First-principles data

crystal & space group & system & functional & remark & result & experimental value \\
\hline
δ-Ga3Ni5 & - & - & HSE12s & - & D(E) averaged from about 0.2 eV below to about 0.2 eV above EF 0.327 states/eV per atom & - \\
Y3AlO6 & R3 & at 9 GPa & DFT (PBEsol) & - & lowest optical phonon frequency at Γ (imaginary shown as negative) 163.9 1/cm; average electronic part of the relative permittivity 4.271; static refractive index n(0) averaged over directions 2.067; optical anisotropy Δn (ne − no) -0.067 & - \\
Ni2ZnLu2 & Immm, orthorhombic & - & r²SCAN+SOC & - & D(E) averaged from about 0.2 eV below to about 0.2 eV above EF 0.556 states/eV per atom & - \\
ordered CaIn0.8Al0.2 & P4/mmm, tetragonal & - & hybrid DFT (HSE06) & - & computed Eg 0.00 eV & - \\
NiPO4 & I41md, tetragonal & - & DFT (r2SCAN) & - & computed Eg 0.58 eV & - \\
SnAsS3 & R-3, rhombohedral & - & rev-vdW-DF2 & - & cell volume per atom 25.4 Å³ per atom & - \\
Sn2PdBa & C2/c, monoclinic & - & AM05 & doubtful: it includes the strain energy of another functional's geometry & heat of formation -0.66 eV per atom & - \\
TaVW2C3 & R3m & - & DFT (r2SCAN) & - & D(E) averaged from about 0.2 eV below to about 0.2 eV above EF 0.445 states/eV per atom & - \\
RhYC & P42/mmc, tetragonal & - & DFT (PBEsol) & - & heat of formation -0.45 eV per atom & - \\
Ti2LaBaO6 & P4/mmm, tetragonal & at 10 GPa & DFT (PBEsol) & - & cell volume per atom 11.7 Å³ per atom & - \\
Cr3Cu2SbS8 & R-3m, rhombohedral & - & PBEsol+DMFT & - & largest long-lived d-shell local moment in the paramagnetic state 3.085 μ_B; highest instantaneous on-site magnetic moment of the d electrons 3.319 μ_B & - \\
ZrSeTe & I212121, orthorhombic & - & M06-2X & - & optical absorption threshold at 10 per micron 4.240 eV; reflectivity at 589 nm 16.04 %; refractive index n (λ = 589 nm) 2.336; Im(ñ) at 589 nm 0.000; refractive index n (λ = 193 nm) 2.160; Im(ñ) at 193 nm 1.651 & - \\
SnSe2 & Pa-3, cubic & - & rVV10 & - & cell volume per atom 30.5 Å³ per atom & SnSe2 (P-3m1): volume 25.74 Å³/atom (diffraction) \\
RuNa3F7 & Cm, monoclinic & - & revPBE0 & - & total magnetic moment per atom 0.18 μ_B/atom & - \\
Nb3TiSi2Sn2 & P3m1, trigonal & - & hybrid DFT (HSE06) & - & heat of formation -0.32 eV per atom & - \\
Hg2Mg3S4Se & R3m & - & WC & - & cell volume per atom 24.9 Å³ per atom & - \\